First-principles data

Compound  Symmetry  System  Functional  Result  observed
CaNi₄O₈  R3̄m  ε_biax = -3.6% in the (0001) plane  PBE  cell parameter a 5.533 Å; unit-cell parameter c 17.14 Å; density ρ 4.417 g/cc; mean nearest-neighbour (NN) spacing 1.925 Å; distance from nickel to the closest atom in its first coordination shell 1.880 Å; maximum first-shell bond length around nickel 1.954 Å  -
In  R3̄m  -  PBE  cell parameter a 3.553 Å; unit-cell parameter c 7.628 Å; density ρ 6.858 g/cc; mean nearest-neighbour (NN) spacing 3.267 Å; shortest In nearest-neighbor distance 3.267 Å  In (face-centred tetragonal, I4/mmm): density 7.29 g/cm³ (293 K, X-ray diffraction)
YCuOS  Pmm2  at 5 GPa  PBEsol  cell parameter a 3.760 Å; unit-cell edge length b 4.211 Å; unit-cell parameter c 4.001 Å; density ρ 5.256 g/cc; mean nearest-neighbour (NN) spacing 2.131 Å; distance from copper to the closest atom in its first coordination shell 2.045 Å  -
MoReS₃Se  Pmm2  -  rev-vdW-DF2  cell parameter a 3.160 Å; unit-cell edge length b 12.50 Å; unit-cell parameter c 5.531 Å; density ρ 6.951 g/cc; mean nearest-neighbour (NN) spacing 2.423 Å; distance from molybdenum to the closest atom in its first coordination shell 2.396 Å  -
IrO₂  P4₂/mnm  -  PBEsol  cell parameter a 4.467 Å; unit-cell parameter c 3.151 Å; density ρ 11.84 g/cc; mean nearest-neighbour (NN) spacing 1.950 Å; distance from oxygen to the closest atom in its first coordination shell 1.950 Å; maximum first-shell bond length around oxygen 1.986 Å  a = 4.498, c = 3.154 Å (powder, X-ray diffraction peak positions), density 11.7 g/cm³
TiVFe₂  P4/mmm  uniaxially strained by +2.4% along [001]  PBEsol  cell parameter a 2.842 Å; unit-cell parameter c 5.929 Å; density ρ 7.297 g/cc; mean nearest-neighbour (NN) spacing 2.477 Å; distance from titanium to the closest atom in its first coordination shell 2.540 Å; maximum first-shell bond length around titanium 2.540 Å  -
rock-salt SnTe  Fm-3m  at 1.5 GPa  r2SCAN  cell parameter a 6.291 Å; density ρ 6.571 g/cc; mean nearest-neighbour (NN) spacing 3.146 Å; distance from tin to the closest atom in its first coordination shell 3.146 Å; maximum first-shell bond length around tin 3.146 Å; ΔV/V_0 -3.107 %  SnTe (rock salt, Fm-3m) at ambient pressure: density 6.4 g/cm³ (300 K); SnTe (rocksalt, Fm-3m) at ambient pressure: a = 6.31 Å
ordered Ge₀.₄Si₀.₆  R3m  -  PBE  cell parameter a 3.941 Å; unit-cell parameter c 48.28 Å; density ρ 3.521 g/cc; mean nearest-neighbour (NN) spacing 2.398 Å  -
C  Fd3̄m  P = 1.5 GPa  LDA  cell parameter a 3.529 Å; density ρ 3.632 g/cc; mean nearest-neighbour (NN) spacing 1.528 Å; average C-site bond length (4 nearest neighbors) 1.528 Å  C (diamond, Fd-3m) at ambient pressure: a = 3.56 Å, density 3513 kg/m³ (293 K)
Ba2ZrTiO6  Fm-3m  at 10 GPa  PBE  cell parameter a 8.088 Å; density ρ 6.399 g/cc; mean nearest-neighbour (NN) spacing 2.155 Å; distance from zirconium to the closest atom in its first coordination shell 2.080 Å; maximum first-shell bond length around zirconium 2.080 Å; ΔV/V_0 -5.484 %  -
GeSSe  P3m1  -  PBE+D3(BJ)  cell parameter a 3.505 Å; unit-cell parameter c 5.831 Å; density ρ 4.917 g/cc; mean nearest-neighbour (NN) spacing 2.479 Å; distance from selenium to the closest atom in its first coordination shell 2.534 Å; maximum first-shell bond length around selenium 2.534 Å  GeSSe (α): density 4 g/cm³
ScGaAlN3  Imm2  -  PBE  cell parameter a 3.027 Å; unit-cell edge length b 4.387 Å; unit-cell parameter c 9.039 Å; density ρ 5.082 g/cc; mean nearest-neighbour (NN) spacing 2.085 Å; distance from gallium to the closest atom in its first coordination shell 2.070 Å  -
BaMnSb2  I4/mmm  at 2 GPa  r2SCAN  cell parameter a 4.418 Å; unit-cell parameter c 24.27 Å; density ρ 6.110 g/cc; mean nearest-neighbour (NN) spacing 3.034 Å; distance from manganese to the closest atom in its first coordination shell 2.743 Å; maximum first-shell bond length around manganese 2.743 Å  BaMnSb2 (D023, I4/mmm) at ambient pressure: a = 4.53, c = 24.34 Å
wurtzite AlSb  -  -  PBEsol  cell parameter a 4.341 Å; unit-cell parameter c 7.146 Å; density ρ 4.236 g/cc; mean nearest-neighbour (NN) spacing 2.663 Å; distance from antimony to the closest atom in its first coordination shell 2.663 Å; maximum first-shell bond length around antimony 2.673 Å  AlSb (zincblende, F-43m): density 4.22 g/cm³
BaFe₂V₂O₉  Cmc2₁  -  PBE+U  cell parameter a 24.33 Å; unit-cell edge length b 5.970 Å; unit-cell parameter c 5.832 Å  -
FeCo₂Pd  Pmm2  -  PBEsol  cell parameter a 2.588 Å; unit-cell edge length b 4.131 Å; unit-cell parameter c 4.403 Å; density ρ 9.879 g/cc; mean nearest-neighbour (NN) spacing 2.492 Å  -
InAgF₂Cl₂  P4mm  P = 2 GPa  PBE+D3(BJ)  cell parameter a 3.667 Å; unit-cell parameter c 7.597 Å; density ρ 5.390 g/cc; mean nearest-neighbour (NN) spacing 2.419 Å; distance from fluorine to the closest atom in its first coordination shell 2.118 Å; maximum first-shell bond length around fluorine 2.118 Å  -
LiNbO3-type LiTaO₃  -  ε_biax = +0.5% in the (0001) plane  PBE  cell parameter a 5.219 Å; unit-cell parameter c 13.88 Å; density ρ 7.175 g/cc; mean nearest-neighbour (NN) spacing 1.960 Å; distance from lithium to the closest atom in its first coordination shell 2.079 Å; maximum first-shell bond length around lithium 2.320 Å  unstrained LiTaO3 (R3c): a = 5.154, c = 13.783 Å (single crystal); unstrained LiTaO3 (trigonal, R3c): density 7.45 g/cm³ (single crystal, 298 K)
Ta₅TiC₆  C2/m  -  PBEsol  cell parameter a 13.62 Å; unit-cell edge length b 3.129 Å; unit-cell parameter c 6.256 Å; density ρ 13.11 g/cc; mean nearest-neighbour (NN) spacing 2.193 Å; conventional unit cell angle β 103.3 deg  -
NbMo₃  P2/m  -  PBEsol  cell parameter a 2.739 Å; unit-cell edge length b 4.472 Å; unit-cell parameter c 5.240 Å; density ρ 10.00 g/cc; mean nearest-neighbour (NN) spacing 2.729 Å; conventional unit cell angle β 100.0 deg  -
AlBN₂  P3m1  -  PBEsol  cell parameter a 2.851 Å; unit-cell parameter c 4.665 Å; density ρ 3.327 g/cc; mean nearest-neighbour (NN) spacing 1.641 Å; distance from boron to the closest atom in its first coordination shell 1.518 Å; maximum first-shell bond length around boron 1.518 Å  -
TiNi₄As₂  P4₂/mnm  uniaxially strained by +1.5% along [110]  PBEsol  cell parameter a 6.911 Å; unit-cell parameter c 3.686 Å; density ρ 8.159 g/cc; mean nearest-neighbour (NN) spacing 2.368 Å; distance from nickel to the closest atom in its first coordination shell 2.293 Å; maximum first-shell bond length around nickel 2.559 Å  -
Mn2Fe3  Fmmm  +1.2% uniaxial strain along [010]  PBEsol  cell parameter a 2.747 Å; unit-cell edge length b 3.967 Å; unit-cell parameter c 19.79 Å; density ρ 8.543 g/cc; mean nearest-neighbour (NN) spacing 2.391 Å; distance from manganese to the closest atom in its first coordination shell 2.359 Å  -
MgCdSn₂O₆  R3  -  PBEsol  cell parameter a 5.398 Å; unit-cell parameter c 14.43 Å; density ρ 6.434 g/cc; mean nearest-neighbour (NN) spacing 2.071 Å; distance from tin to the closest atom in its first coordination shell 2.048 Å; maximum first-shell bond length around tin 2.131 Å  -
Ga3B3N5As  P3m1  -  rev-vdW-DF2  cell parameter a 2.814 Å; unit-cell parameter c 17.75 Å; density ρ 5.273 g/cc; mean nearest-neighbour (NN) spacing 1.750 Å  -
ordered MoSe₀.₅S₁.₅  -  ultrathin sheet, uniaxial strain of +1.6% parallel to the shortest primitive vector  PBEsol  cell parameter a 6.438 Å; unit-cell edge length b 10.94 Å; mean nearest-neighbour (NN) spacing 2.407 Å; separation of the outermost nuclei along the surface normal 3.425 Å; distance from selenium to the closest atom in its first coordination shell 2.514 Å; maximum first-shell bond length around selenium 2.524 Å  -
BaSrHfTiO₆  F4̄3m  -  PBEsol  cell parameter a 8.079 Å; density ρ 6.894 g/cc; mean nearest-neighbour (NN) spacing 2.155 Å; distance from hafnium to the closest atom in its first coordination shell 2.073 Å; maximum first-shell bond length around hafnium 2.073 Å  -
K2SeBr6  Fm-3m  -2% uniaxial strain along [111]  r2SCAN  cell parameter a 10.46 Å; density ρ 3.698 g/cc; mean nearest-neighbour (NN) spacing 2.817 Å; distance from bromine to the closest atom in its first coordination shell 2.576 Å; maximum first-shell bond length around bromine 2.576 Å; mean transverse strain ε_trans 0.507 %  unstrained K2SeBr6 (K2PtCl6 type (J1_1), Fm-3m): a = 10.38 Å
Rb2NaBiCl6  P4/mmm  -1% biaxial strain in the (001) plane  PBE  cell parameter a 5.407 Å; unit-cell parameter c 11.48 Å; density ρ 3.046 g/cc; mean nearest-neighbour (NN) spacing 2.834 Å; distance from chlorine to the closest atom in its first coordination shell 2.680 Å; maximum first-shell bond length around chlorine 2.704 Å  -
Ag₂CdSiSe₄  C2  -  PBEsol  cell parameter a 8.394 Å; unit-cell edge length b 11.36 Å; unit-cell parameter c 5.937 Å; density ρ 5.576 g/cc; mean nearest-neighbour (NN) spacing 2.421 Å  -
InAlBi2  P-4m2  -  PBE  cell parameter a 4.697 Å; unit-cell parameter c 6.632 Å; density ρ 6.352 g/cc; mean nearest-neighbour (NN) spacing 2.843 Å; distance from bismuth to the closest atom in its first coordination shell 2.810 Å; maximum first-shell bond length around bismuth 2.943 Å  -
ordered Hf₀.₂₅Ti₀.₇₅O₂  Immm  uniaxially strained by +0.75% along [010]  PBE  cell parameter a 6.059 Å; unit-cell edge length b 6.675 Å; unit-cell parameter c 6.682 Å; density ρ 5.531 g/cc; mean nearest-neighbour (NN) spacing 1.973 Å; distance from oxygen to the closest atom in its first coordination shell 1.952 Å  -